DFT results

rev-vdW-DF2 gives a zirconium dopant on a lanthanum site (Zr_La) in LaBi2 (space group Cmce) (substituted fraction x = 1/8) a ΔE_sub of 1.95 eV. DFT (PBE) predicts that YAl3N4(100) (space group C2/m) (film thickness 4.9 Å) has a CBM depth below vacuum of 3.41 eV. HSEsol gives a sheet of Hf2TiS3Se3 (space group Cm) (2 layers) a computed VBM–CBM gap of 0.92 eV. DFT (PBEsol) gives Co2PdNi(11-20) (space group R-3m) (film thickness 3.8 Å) a net magnetic moment μ of 1.18 μB per atom. MACE-MPA-0 (machine-learned potential) predicts that a neutral missing aluminum atom (v_Al) in monoclinic GaAlO3 (relative to the pure elements, supercell of 30 atoms) has an energy of formation of 12.40 eV. optB86b-vdW gives a sheet of PbSiAs2 (space group R3m) (1 layer) (remark: doubtful) a CBM depth below vacuum of 3.71 eV. DFT-LDA predicts that AgCuNiSn(110) (space group F-43m) (film thickness 6.7 Å) (remark: doubtful) has a DOS near EF (about ±0.2 eV) of 0.522 states/eV per atom. DFT (PBE) gives Ca3MgSi2 (space group Pn-3m) a density ρ of 1.939 g/cm^3, a ⟨dNN⟩ of 3.034 Å, a length of lattice vector a of 7.006 Å, a mean interatomic distance between magnesium and its 4 nearest neighbouring atoms of 3.034 Å and a mean interatomic distance between calcium and its 4 nearest neighbouring atoms of 3.034 Å. HSE06@PBE gives a (110) film of LiCl (about 7 Å thick, with Ag for the outermost Li) a CBM depth below vacuum of 3.65 eV. rev-vdW-DF2 predicts that a neutral missing germanium atom (v_Ge) (site 2 of 2) in Ge2SbGaTe5 (space group P3m1) (36-atom supercell) has a DOS near EF (about ±0.4 eV) of 0.383 states/eV per atom. PET-OMAD-S (machine-learned potential) gives Zr3CN2 (space group P-3m1) a c44 of 172.1 GPa. SCAN gives a neutral O vacancy in alpha-cristobalite SiO2 (space group P41212) (24-atom cell, Si-rich) (remark: doubtful: it includes the strain energy of another functional's geometry) an energy of formation of 1.04 eV. HSE06@PBE predicts that the (11-20) surface of InAlN2 (space group R3m) (9.9 Å film) has an E_vac − E_VBM of 6.01 eV. PBE+D3(BJ) gives NbOI2 (space group C2) a V/N of 26.6 Å3/atom. HSE06@PBE predicts that B substituting for Be in BeBr2 (space group P3121) (1 in 9) has a computed ε(lowest unoccupied) − ε(highest occupied) of 2.642 eV, a total spin magnetic moment of the cell of 1 Bohr magnetons and a highest spin moment of any atom of 0.167 Bohr magnetons. When TiSi2 (Fddd) is measured, the work function is 4.53 eV (photoemission in ultrahigh vacuum). DFT (PBE) gives C49-titanium disilicide(001) (film thickness 5.3 Å) a workfunction of 4.25 eV. DFT (PBE) gives TeSe2 (space group C2) a b lattice parameter of 4.270 Å, a c lattice constant of 5.381 Å, a density ρ of 5.358 g/cm^3, a ⟨dNN⟩ of 2.523 Å, a mean interatomic distance between tellurium and its 2 nearest neighbouring atoms of 2.636 Å and a mean interatomic distance between selenium and its 2 nearest neighbouring atoms of 2.551 Å. DFT (r2SCAN) gives the (110) surface of Al2Pd3 (space group I4/mmm) (4.4 Å film) a computed VBM–CBM gap of 0.00 eV. DFT (r2SCAN) predicts that Cd3Ag2Hg10Te15 (space group P1) (dopants far apart) (remark: doubtful) has a defect pairing energy (negative when pairing is favourable) of 0.083 eV. HSEsol predicts that a two-dimensional crystal of Hf3ZrSe4Te3S (remark: doubtful: the gap is so narrow that the bands may be crossed or inverted) has a computed VBM–CBM gap of 0.10 eV. PET-OMat-S (machine-learned potential) gives the (010) surface of VCoSi (space group Pnma) (7.1 Å film) a surface energy σ of 2.84 J/m². DFT (PBEsol) predicts that ScGaN2(11-20) (space group P3m1) (film thickness 6.7 Å) has a CBM depth below vacuum of 2.47 eV. PET-OMat-S (machine-learned potential) gives Mo3Ru3Co(11-20) (space group R3m) (film thickness 6.7 Å) a surface energy σ of 2.44 J/m². hybrid DFT (HSE06) predicts that a sheet of InGaSeTe (space group P3m1) (1 layer) (remark: doubtful) has a CBM depth below vacuum of 3.35 eV. PET-OMAD-S (machine-learned potential) gives the (10-10) surface of Pt2Al3 (space group P-3m1) (3.6 Å film) a surface energy σ of 2.06 J/m². SevenNet-0 (machine-learned potential) predicts that NbSiC2(10-10) (space group P63mc) (film thickness 8.3 Å) has a surface energy σ of 1.84 J/m². DFT (PBEsol) gives InGaSb2 (space group Cm) a length of lattice vector a of 6.440 Å, a b lattice parameter of 5.654 Å, a c lattice constant of 10.90 Å, a density ρ of 7.166 g/cm^3, a ⟨dNN⟩ of 2.887 Å and a β angle of the conventional unit cell of 92.31 deg. DFT (PBEsol) gives HfTiV2O8 (space group P2) a V/N of 11.6 Å3/atom. DFT-LDA gives PbGeCSi(11-20) (space group P3m1) (film thickness 3.8 Å) an E_vac − E_VBM of 4.88 eV. DFT (PBEsol) predicts that a thin film exposing the (110) face of PdSn4 (around 8 angstroms thick, outermost tin swapped out for aluminum) has a computed VBM–CBM gap of 0.00 eV. revPBE predicts that the (110) surface of MoGeSi (space group I4mm) (4.6 Å film) (remark: doubtful: it includes the strain energy of another functional's geometry) has a surface energy σ of 1.72 J/m². DFT (PBE) predicts that an oxygen dopant on a nitrogen site (O_N) (site 4 of 4) in Ga5AlN4P2 (space group P3m1) (dopant: O, 8.33%) has a DOS near EF (about ±0.4 eV) of 0.087 states/eV per atom.